B5P3As2 (space group R3m); GFN1-xTB (tight binding) (remark: without LO-TO splitting); highest-frequency Γ mode without LO–TO splitting: 772 1/cm
WMo3S8 (space group #25); LDA (remark: doubtful: it includes the strain energy of another functional's geometry); heat of formation: -1.08 eV atom⁻¹
In4PAs3 (space group Pmm2), -2.4% biaxial strain in the (001) plane; PET-MAD-S 1.6 (machine-learned potential); elastic strain energy: 7.187 meV per atom; average in-plane stress (σ_xx + σ_yy)/2 (tensile > 0): -1.778 GPa
TiVSe2Te2, sheet; PW91; magnetic moment: 0.22 μB/atom
Al4PAs2Sb (space group #25); GFN1-xTB (tight binding) (remark: without LO-TO splitting); highest-frequency Γ mode without LO–TO splitting: 413 1/cm
SbTe2, sheet; PBEsol; DOS near E_F (about ±0.2 eV): 0.685 states/eV per atom
InAlPSb (space group #160); PET-OMat-S (machine-learned potential); heat of formation: -0.15 eV atom⁻¹
LuAu3Al7 (space group #167), uniaxial strain ε = +0.5% along [11-20]; r2SCAN; V/N: 17.6 Å^3/atom [expt.: unstrained LuAu3Al7 (R-3c): volume 17.52 Å³/atom (diffraction)]
In2GaAlN4 (space group P3m1), +2.4% uniaxial strain along [0001]; GLLB-SC; conduction-band effective mass: 0.12 mₑ
RuNi2Si6 (space group #164); PET-OMat-S (machine-learned potential); elastic stiffness constant C44: 32.57 GPa
SrHf5 (space group P2/m), +2.25% uniaxial strain along [010]; PBEsol; theoretical band gap: 0.00 eV
zinc-blende SiGe; PET-OMat-S (machine-learned potential) (remark: without LO-TO splitting); highest-frequency Γ mode without LO–TO splitting: 399 1/cm [expt.: Si0.5Ge0.5 (diamond-type random alloy, Fd-3m): highest zone-centre phonon 490 cm⁻¹ (film, 300 K, Raman scattering)]
TiSiC2 (space group P3m1); LDA (remark: doubtful: it includes the strain energy of another functional's geometry); heat of formation: -0.11 eV atom⁻¹
Al5BN6 (space group #156), at a pressure of 2.5 GPa; r2SCAN; hole conductivity effective mass (directional harmonic mean): 0.826 mₑ
Ba4Hf3ZrO10S2 (space group #99), (001) in-plane biaxial strain of -1%; PBE (remark: doubtful); elastic strain energy: 3.558 meV per atom
plattnerite (lead dioxide); vdW-DF-C09; theoretical band gap: 0.00 eV [expt.: optical gap 1.7 eV (β)]
W3MoGeSi7 (space group Pmm2); PBEsol; DOS near E_F (about ±0.4 eV): 0.141 states/eV per atom
strontium plumbate (SrPbO3) (space group #140); PBEsol (remark: doubtful: the gap is so narrow that the bands may be inverted); conduction-band effective mass: 0.19 mₑ
GaAlAs2 (space group #160), (0001) in-plane biaxial strain of -2.4%; PBEsol; elastic strain energy: 13.92 meV per atom; average in-plane stress (σ_xx + σ_yy)/2 (tensile > 0): -4.150 GPa
TaIr3O8 (space group #65), uniaxial strain ε = -1.5% along [001]; SevenNet-l3i5 (machine-learned potential); elastic strain energy: 2.152 meV per atom; tension-positive uniaxial stress: -3.935 GPa
boron nitride (BN) (space group #42), (010) in-plane biaxial strain of +1.5%; GFN1-xTB (tight binding); theoretical band gap: 3.67 eV [expt.: unstrained BN (phase not stated): band gap 5.8 eV (298 K)]
Zr5AsPTe4 (space group #160); LDA; theoretical band gap: 0.00 eV
In5AlP2As4 (space group #8); PET-OMAD-S+D3(BJ) (machine-learned potential) (remark: without LO-TO splitting); highest-frequency Γ mode without LO–TO splitting: 373 1/cm
NaBr (space group Fm-3m), on the lattice of NaCl; r2SCAN; avg. NN distance r_NN: 2.793 angstrom; avg. NN distance at the Br site (6 neighbors): 2.793 angstrom